First-principles data

PdPt2Te3Se3 (space group R3) by r2SCAN+rVV10 → volume 22 Å³/atom
HfZrCTe (space group P-6m2) by rSCAN → volume 18 Å³/atom
KCuAgBiCl6 (space group R3) by DFT-PBEsol → volume 29 Å³/atom
InGa5ScN7 (space group R3m) by DFT-PBEsol → volume 12 Å³/atom
GaSbNP (space group P3m1) by hybrid DFT (HSE06) → volume 19 Å³/atom
Cu4SSeTe2 (space group P3m1), +2% (10-10) biaxial strain by hybrid DFT (HSE06) → volume 21 Å³/atom
MgCdZn2O4 (space group Amm2) by PET-OMAD-S (machine-learned potential) → volume 13 Å³/atom
AgZn2 (space group P-3m1) by DFT-PBEsol → volume 15 Å³/atom
AlB2-type TaB2, +1.2% (10-10) biaxial strain by DFT-PBEsol → volume 9 Å³/atom; vs lab value: unstrained TaB2 (P6/mmm): volume 8.81 Å³/atom (diffraction)
CsN3 (space group R-3m) by DFT-PBEsol → volume 27 Å³/atom
6R-PbI2 (space group R-3m) by rev-vdW-DF2 → volume 43 Å³/atom; vs lab value: volume 41.84 Å³/atom (diffraction)
L12 ZrPt3 (space group Pm-3m), -0.75% (001) biaxial strain by MS-B86bl → volume 16 Å³/atom; vs lab value: unstrained ZrPt3 (Pm-3m): volume 15.88 Å³/atom (diffraction)